Computed values

Task: estimate the DFT-HSE06 result for Ga replacing Ge (Ga_Ge) in LiScPtGe (F4̄3m, No. 216) (1 out of 8).
Answer: theoretical widest gap near the Fermi level 1.346 eV and theoretical gap between filled and empty levels 0.000 eV

Task: estimate the DFT-HSE06 result for Pd replacing Al (Pd_Al) in chalcopyrite AgAlS₂ (I4̄2d, No. 122) (1 out of 8) (remark: doubtful: the run may have ended in a false, metastable or unconverged electronic or spin state).
Answer: theoretical widest gap near the Fermi level 1.735 eV, theoretical gap between filled and empty levels 0.000 eV, net spin moment of the cell 1 μB and largest spin moment on one atom 0.467 μB
Measurements on undoped AgAlS2 (chalcopyrite, I-42d) find a band gap of 3.13 eV.

Q: What does HISS give for Ni replacing Zn (Ni_Zn) in ilmenite-type ZnTiO₃ (doped with 12.5% nickel)?
A: The theoretical widest gap near the Fermi level is 5.446 eV, the theoretical gap between filled and empty levels is 5.446 eV, the net spin moment of the cell is 2 μB and the largest spin moment on one atom is 1.774 μB.
As measured, undoped ZnTiO3 (R-3) has a band gap of 3.1 eV.

Task: estimate the evGW0@r2SCAN result for a neutral Te-on-S antisite in Zn3S2Te (Imm2) (30-atom cell).
Answer: theoretical widest gap near the Fermi level 2.526 eV and theoretical gap between filled and empty levels 2.526 eV

Task: estimate the DFT-r2SCAN result for S replacing O (S_O) in Cs₂MoOBr₅ (I4mm, No. 107) (1 out of 4).
Answer: theoretical widest gap near the Fermi level 1.087 eV and theoretical gap between filled and empty levels 1.087 eV

Q: What does DFT-HSE06 give for Re replacing In (Re_In) in wurtzite InP (1 out of 18)?
A: The theoretical widest gap near the Fermi level is 0.958 eV and the theoretical gap between filled and empty levels is 0.958 eV.
Measurements on InP (P63mc) find a band gap of 1.42 eV (nanostructure, 300 K, photoluminescence).

Task: estimate the r2SCAN+D3(BJ) result for H replacing O (H_O) in Sr₄IrO₆ (R3̄c, No. 167) (1 out of 24).
Answer: theoretical widest gap near the Fermi level 1.882 eV and theoretical gap between filled and empty levels 0.091 eV

Task: estimate the DFT-HSE06 result for S replacing Te (S_Te) (site 2 of 4) in CdZn₆Se₃Te₄ (Cm, No. 8) (1 out of 12).
Answer: theoretical widest gap near the Fermi level 1.415 eV and theoretical gap between filled and empty levels 1.415 eV